First-principles data

Calculations on Mo2NbV6 (C2/m) with HSE06 hybrid DFT yield a computed band gap of 0.00 eV. Calculations on a (001) thin film of Al8FeRh2 (about 11 Å thick (on the ordered crystal's own axes)) with HSE06 hybrid DFT (remark: not the ground state) yield a computed band gap of 0.00 eV. In the lab, bulk AgCsSe4 (P212121) shows a band gap of 1.63 eV (optical diffuse reflectance). Calculations on a (001)-oriented surface of AgCsSe4 (P212121) (13.9 Å film) with DFT (PBEsol) yield a computed band gap of 1.18 eV. With HSE06 hybrid DFT, we obtain for a (101)-oriented surface of AcBrO (P4/nmm) (11.1 Å film) a computed band gap of 4.01 eV.